Calculated properties

GW (G0W0@PBE) gives CaO₃Ti in Pm3̄m (fixed SrTiO₃ cell) a calculated VBM–CBM gap of 3.27 eV. In the lab, unstrained CaO3Ti (Pnma) shows a band gap of 3.4 eV. HSE06@PBE gives Mo3WS5Se3 in P3m1 (+0.8% biaxial strain in the (0001) plane) a calculated direct gap E_g,dir of 1.911 eV. DFT (PBE) gives AgCo₇O₈ in R3̄m a cell length a of 5.886 Å, a length of lattice vector c of 15.61 Å, a ρ of 6.896 g/cc, a mean NN distance of 2.029 Å, a minimum distance from Ag to its nearest neighbors of 2.375 Å and a d_max from Ag to its first coordination shell of 2.375 Å. DFT (PBEsol) gives Ga4P3As in Amm2 (+2.25% uniaxial strain along [100], other dimensions held) (remark: doubtful) an ε_∞ (isotropic average) of 11.56 and a directionally averaged long-wavelength refractive index of 3.400. DFT (PBEsol) predicts that AsIn₂N in R3m (uniaxial [0001] strain of +2%, laterally clamped) has a D(E) averaged from about 0.2 eV below to about 0.2 eV above E_F of 0.167 states/eV per atom, a strain-induced change in total energy of 3.776 meV per atom and a uniaxial stress (+ tensile, − compressive) of 2.896 GPa. DFT (PBE) gives Co₂Mg₉Tm in P6/mmm a cell volume per atom of 20.4 Å³ per atom. DFT (PBEsol) predicts that O₄VW in Pc has a cell volume per atom of 10.4 Å³ per atom. HSEsol gives a 2D form of GeS (uniaxial strain of +2.4% in the sheet plane, transverse to the shortest primitive vector) an E_vac − E_CBM of 3.17 eV. hybrid DFT (HSE06) predicts that MoSe₂Te₂W in P3m1 (uniaxial [11̄00] strain of -2.4%, laterally clamped) has a calculated direct gap E_g,dir of 1.770 eV. r²SCAN+rVV10 predicts that 3R-AgInO₂ has a shear modulus (VRH average) of 29.32 GPa, an E_VRH of 81.87 GPa, an elastic stiffness constant C11 of 184.8 GPa, an elastic stiffness constant C12 of 78.96 GPa and an elastic stiffness constant C13 of 92.06 GPa. DFT (PBE) predicts that O₆PbSrTiZr in F4̄3m (biaxially strained by +3.6% in the (001) plane) has a cell volume per atom of 14.1 Å³ per atom. DFT (PBEsol) gives hexagonal-diamond Ge in P6₃/mmc (+2.4% (0001) biaxial strain, out-of-plane dimension fixed) (remark: without LO-TO splitting) a highest optical phonon frequency at Γ of 282 cm⁻¹. In experiments on unstrained Ge (4-layer polytype, P63/mmc), the highest zone-centre phonon is 299 cm⁻¹ (powder, Raman). DFT (r2SCAN) gives Mg2Co2OF6 in Fd-3m a largest on-site spin moment of 2.740 μB. WC gives TiTaNb2Co8 in R3m (remark: doubtful: it includes the strain energy of another functional's geometry) a formation energy per atom of -0.26 eV/atom. MACE-MPA-0 (machine-learned potential) gives Bi in Im-3m a cell volume per atom of 31.4 Å³ per atom. As measured, Bi (R-3m) has a volume of 35.38 Å³/atom (diffraction). MACE-MPA-0 (machine-learned potential) gives AlN₄Sc₃ in Pmmm an energy per atom referenced to the I4/mmm atomic arrangement of -10.62 meV per atom. LDA+SOC gives N₄NbTaZr₂ in P6̄m2 a D(E) averaged from about 0.2 eV below to about 0.2 eV above E_F of 0.390 states/eV per atom. DFT (PBEsol) gives Zr6AlSb in C2/m (-1% biaxial strain in the (001) plane) a d_max from Sb to its first coordination shell of 3.196 Å and a strain along the (001) plane normal of 1.365 %. DFT (PBE) gives S₃TeZn₄ in Cm a frequency of the lowest Γ-point optical mode (negative values denote imaginary frequencies) of 49.97 cm⁻¹. DFT (PBEsol) predicts that AuO₂Rb in Cmcm (biaxially strained by +0.8% in the (001) plane) has a cell volume per atom of 21.8 Å³ per atom. Experiment gives unstrained AuO2Rb (Cmcm) a volume of 20.89 Å³/atom (diffraction). DFT (LDA) gives PtSi₄TiZr₂ in Pm (biaxially strained by -3% in the (001) plane) a D(E) averaged from about 0.2 eV below to about 0.2 eV above E_F of 0.497 states/eV per atom. RPBE gives AuCuSn₂ in R3 (biaxially strained by +2% in the (0001) plane) a cell volume per atom of 23.3 Å³ per atom. CHGNet 0.3.0 (machine-learned potential) gives ScZr2C3 in I4/mmm (+4.5% biaxial strain in the (110) plane) a strain-induced change in total energy of 45.67 meV per atom and a mean in-plane normal stress in the tension-positive convention of 12.48 GPa. AM05 predicts that BiFe₃GaMn₃ in P6̄m2 (uniaxially strained by -2% along [0001]) has a D(E) averaged from about 0.2 eV below to about 0.2 eV above E_F of 0.898 states/eV per atom, a degree of spin polarisation around E_F of 11.48 % and a largest on-site spin moment of 2.121 μB. PET-OMAD-S (machine-learned potential) predicts that C₂SiTi in P3m1 has a compression modulus of 181 GPa. DFT (LDA) gives a 2D form of OSn (ε_biax = +1% in plane) (remark: without LO-TO splitting) a highest optical phonon frequency at Γ of 592 cm⁻¹. revPBE gives Co₂HfSi₂ in I4/mmm a D(E) averaged from about 0.2 eV below to about 0.2 eV above E_F of 0.539 states/eV per atom. DFT (PBEsol) predicts that Ni2Si in I4/mmm (on the lattice of Pt2Si) has a net magnetization of 0.00 μ_B/atom. DFT (PBEsol) gives rock-salt TiC in Fm-3m a D(E) averaged from about 0.2 eV below to about 0.2 eV above E_F of 0.150 states/eV per atom, a shear modulus (VRH average) of 188.3 GPa, an E_VRH of 457.2 GPa, an elastic stiffness constant C11 of 556.4 GPa, an elastic stiffness constant C12 of 121.7 GPa and an elastic stiffness constant C44 of 171.1 GPa. As measured, it has a shear modulus of 186 GPa (face centered cubic), a Young's modulus of 460 GPa (cubic), a C11 of 512 GPa (single crystal), a C12 of 113 GPa (cubic, single crystal, 298 K) and a C44 of 175 GPa. MS2 predicts that AgCuF₄Na in Pc (remark: doubtful: it includes the strain energy of another functional's geometry) has a formation energy per atom of -1.62 eV/atom. DFT (PBE) predicts that HfN₂W in P6̄ (biaxially strained by +1.6% in the (0001) plane) has a strain along the (0001) plane normal of -0.765 %. DFT (PBE) gives CsCl-type RuTi a cell volume per atom of 14.6 Å³ per atom. When it is measured, the volume is 14.47 Å³/atom (diffraction).